Calculated properties

1. Sn3Co6NbZr2 (Immm, No. 71): HSE06 calculated band gap 0.00 eV
2. AlIn5P4Sb2 (P3m1, No. 156), -1.5% axial strain in the [1-100] direction: LDA calculated band gap 0.00 eV
3. Ce3LiNa2S6 (C2/m, No. 12): HSE03 calculated band gap 2.04 eV
4. LiYSe2 (P-3m1, No. 164): PBEsol calculated band gap 1.35 eV
5. ordered V2Se0.25S0.75 (I4mm, No. 107): HSE06+D3(BJ) calculated band gap 0.00 eV
6. Ga5In2As7 (R3m, No. 160): HSE06 calculated band gap 0.69 eV
7. Mo2Si (P-31m): HSE06 calculated band gap 0.00 eV
8. silver thioaluminate (P3m1, No. 156): HSE06 calculated band gap 2.84 eV [expt.: AgAlS2 (I-42d): band gap 3.19 eV (the energy of the direct band-edge exciton, at 300 K, by thermoreflectance spectroscopy, on a single crystal)]
9. Ag3Pt (C2/m, No. 12): HISS calculated band gap 0.00 eV
10. NaZnSb (P63mc): PBEsol calculated band gap 0.00 eV
11. PdInCu (P21/m, No. 11): HSE06 calculated band gap 0.00 eV
12. Mg2PbSiSb4 (I-4), +1.6% biaxial strain in the (001) plane, other dimensions held: HSE06 calculated band gap 0.67 eV
13. CuAl2 (Pmmm, No. 47): r²SCAN+D3(BJ)-ATM+SOC calculated band gap 0.00 eV [expt.: CuAl2 (CuAl2 type, I4/mcm): band gap 0 eV (a metal, no gap)]
14. C3S (P-43m, No. 215): DD-PBE0 calculated band gap 6.30 eV
15. Ag4Au3 (Immm, No. 71), +3.6% axial strain in the [010] direction: LDA calculated band gap 0.00 eV
16. Pd2MgCaGe2 (P-3m1, No. 164): MS2 calculated band gap 0.00 eV
17. VNbO5 (Ama2, No. 40): PBEsol calculated band gap 2.08 eV
18. Ca2Os2SiGeC (Cm): HSE06 calculated band gap 0.00 eV
19. GaCd2CuSe4 (I-4, No. 82), in the CuCd2GaS4 lattice: HSE12s calculated band gap 1.91 eV
20. AlBN2 (Pm, No. 6), -1% axial strain in the [100] direction: RS-DDH calculated band gap 3.20 eV
21. BiSnNb6 (Pm-3, No. 200): HSE06 calculated band gap 0.00 eV
22. defect chalcopyrite CdGa2S4 (I-4): HSE06 calculated band gap 3.35 eV [expt.: band gap 3.44 eV (single crystal, photoelectric measurements)]
23. Zn2Ni4La (I4/mmm, No. 139): rMS-RPBEl calculated band gap 0.00 eV
24. ScInO3 (Imma, No. 74): optB88-vdW calculated band gap 1.51 eV
25. Al2PtV (P4/mmm, No. 123): HISS calculated band gap 0.00 eV
26. VZn2AcN4 (I-42m, No. 121): MN15 calculated band gap 4.11 eV
27. ZnTl2GeS4 (I-42m, No. 121): TPSSh calculated band gap 1.32 eV
28. HgAcO6I (P312, No. 149), +3% (0001) biaxial strain: DD-PBE0+SOC calculated band gap 3.54 eV
29. Pd3Na2 (C2/m, No. 12): PBEsol+SOC calculated band gap 0.00 eV
30. Rh8PdPt (P4/m): HSE06 calculated band gap 0.00 eV
31. aurous bromide (I41/amd, No. 141), in the AuCl lattice: HSE06@PBE calculated band gap 1.77 eV
32. ordered In0.2Ga0.8N (I-4m2, No. 119): HSE06 calculated band gap 2.17 eV [expt.: In0.2Ga0.8N (alloy, P63mc): band gap 2.58 eV (film, 51 nm, band-edge photoluminescence peak)]